As measured, Na3PS4 (P-421c) has a band gap of 4.05 eV (powder, UV-vis diffuse reflectance). Within hybrid DFT (HSE06), sodium thiophosphate (Na3PS4) (No. 121) is found to have a calculated band gap of 3.43 eV.
RbTaB2O6 (No. 31) was studied in DFT (r2SCAN), where its electronic permittivity by r2SCAN equals 3.09.